Simulation summary

DFT (r2SCAN) predicts that antifluorite Na₂O has a cell volume per atom of 13.7 Å3/atom. Experiment gives Na2O (Fm-3m) a volume of 14.25 Å³/atom (diffraction).

HSE06+D3 predicts that Ni3TeO6 (space group R3) (remark: D3 may have made this false) has a cell volume per atom of 10.2 Å3/atom. Measurements on Ni3TeO6 (R3) find a volume of 10.37 Å³/atom (292 K, diffraction).

BLYP gives rock-salt LiBr a cell volume per atom of 22.2 Å3/atom. Measurements on it find a volume of 20.81 Å³/atom (diffraction).

LAK predicts that monoclinic CuMnO₂ (space group C2/m, no. 12) has a cell volume per atom of 12.0 Å3/atom. In the lab, it shows a volume of 11.38 Å³/atom (diffraction).

OFR2 predicts that cubic Pd₃Pb (space group Pm3̄m, no. 221) has a cell volume per atom of 16.6 Å3/atom. When Pd3Pb (Pm-3m) is measured, the volume is 16.16 Å³/atom (diffraction).

rVV10 gives Heusler Ni₂NbSn a cell volume per atom of 15.2 Å3/atom. As measured, it has a volume of 14.58 Å³/atom (diffraction).

r2SCAN+D4 predicts that L12 ThRh₃ has a cell volume per atom of 17.1 Å3/atom. As measured, it has a volume of 18.17 Å³/atom (diffraction).

revTPSS gives tetragonal Na₃WO₄Cl (space group P4/nmm, no. 129) a cell volume per atom of 17.1 Å3/atom. Experimentally, Na3WO4Cl (P4/nmm) has a volume of 16.83 Å³/atom (293 K, diffraction).

DFT-PBE predicts that sulvanite-type Cu₃NbSe₄ has a cell volume per atom of 23.4 Å3/atom.

r2SCAN0 predicts that sodium β-alumina (NaAl₁₁O₁₇) has a cell volume per atom of 10.4 Å3/atom. As measured, it has a volume of 10.53 Å³/atom (diffraction).

PBE+D3 predicts that monoclinic Sm₂Mn₃Sb₄S₁₂ (space group C2/m, no. 12) (remark: D3 may have made this false) has a cell volume per atom of 20.8 Å3/atom. In the lab, it shows a volume of 22.05 Å³/atom (293 K, diffraction).

OFR2 predicts that tiemannite (HgSe) has a cell volume per atom of 28.9 Å3/atom. Measurements on HgSe (F-43m) find a volume of 28.15 Å³/atom (diffraction).

revPBE gives PdH (space group Fm-3m) a cell volume per atom of 9.0 Å3/atom. Experiment gives it a volume of 8.12 Å³/atom (diffraction).

r2SCAN+D4 predicts that hexagonal Mn₃Ge (space group P6₃/mmc, no. 194) has a cell volume per atom of 13.4 Å3/atom.

r2SCANh gives orthorhombic Cs₂CdSn₃Se₈ (space group P2₁2₁2₁, no. 19) a cell volume per atom of 35.4 Å3/atom. Experiment gives it a volume of 33.44 Å³/atom (293 K, diffraction).

HSE06+D3 gives Li2MoO4 (space group R-3) a cell volume per atom of 13.0 Å3/atom. Experiment gives Li2MoO4 (R-3) a volume of 13.49 Å³/atom (150 K, diffraction).

rVV10 predicts that monoclinic CaFeSi₂O₆ (space group C2/c, no. 15) has a cell volume per atom of 11.4 Å3/atom. Experimentally, CaFeSi2O6 (C2/c) has a volume of 11.35 Å³/atom (diffraction).

optB86b-vdW gives rhombohedral LiBaB₉O₁₅ (space group R3̄c, no. 167) a cell volume per atom of 11.5 Å3/atom. Experimentally, LiBaB9O15 (R-3c) has a volume of 11.43 Å³/atom (diffraction).

RPBE predicts that B19 TiPd (space group Pmma, no. 51) has a cell volume per atom of 16.1 Å3/atom. Experimentally, TiPd (Pm-3m) has a volume of 16.08 Å³/atom (diffraction).

optB86b-vdW gives spinel CdCr₂S₄ (space group Fd3̄m, no. 227) a cell volume per atom of 19.2 Å3/atom. As measured, it has a volume of 19.05 Å³/atom (diffraction).

revPBE gives monoclinic CsBi₄Te₆ (space group C2/m, no. 12) (remark: it relaxed far from the starting structure) a cell volume per atom of 41.0 Å3/atom. As measured, it has a volume of 36.49 Å³/atom (293 K, diffraction).

r2SCANh gives hauerite (MnS2) (space group Pa-3) a cell volume per atom of 18.8 Å3/atom. When it is measured, the volume is 18.76 Å³/atom (diffraction).

r2SCAN0 predicts that Mg2Si (space group Fm-3m) has a cell volume per atom of 21.1 Å3/atom. As measured, Mg2Si (Fm-3m) has a volume of 21.34 Å³/atom (diffraction).

vdW-DF-cx predicts that antifluorite Li2S (space group Fm-3m) has a cell volume per atom of 15.5 Å3/atom. Experiment gives it a volume of 15.62 Å³/atom (diffraction).

DFT-PBEsol gives Ba3P3O10Cl (space group Pca21) a cell volume per atom of 16.4 Å3/atom. In experiments on Ba3P3O10Cl (Pca21), the volume is 16.64 Å³/atom (293 K, diffraction).

r2SCAN+D3 predicts that orthorhombic LiEuPSe₄ (space group Ama2, no. 40) has a cell volume per atom of 25.0 Å3/atom.

r2SCAN+D3 gives Ba2GaSe4 (space group P21/c) a cell volume per atom of 30.4 Å3/atom.

LAK gives chalcopyrite AgInS2 (space group I-42d) a cell volume per atom of 26.0 Å3/atom. When AgInS2 (I-42d) is measured, the volume is 24.16 Å³/atom (diffraction).

BEEF-vdW gives CsCl-type LaAg (space group Pm-3m) a cell volume per atom of 28.8 Å3/atom. When LaAg (Pm-3m) is measured, the volume is 26.58 Å³/atom (diffraction).

RPBE predicts that monoclinic B₂S₃ (space group P2₁/c, no. 14) (remark: it relaxed far from the starting structure) has a cell volume per atom of 33.4 Å3/atom. Experiment gives it a volume of 20.04 Å³/atom (diffraction).

PBE+D3 gives trirutile CoTa₂O₆ (remark: D3 may have made this false) a cell volume per atom of 11.6 Å3/atom. When it is measured, the volume is 11.43 Å³/atom (diffraction).

LAK gives monoclinic Li₂In₂GeS₆ (space group Cc, no. 9) a cell volume per atom of 23.7 Å3/atom. When it is measured, the volume is 22.29 Å³/atom (296 K, diffraction).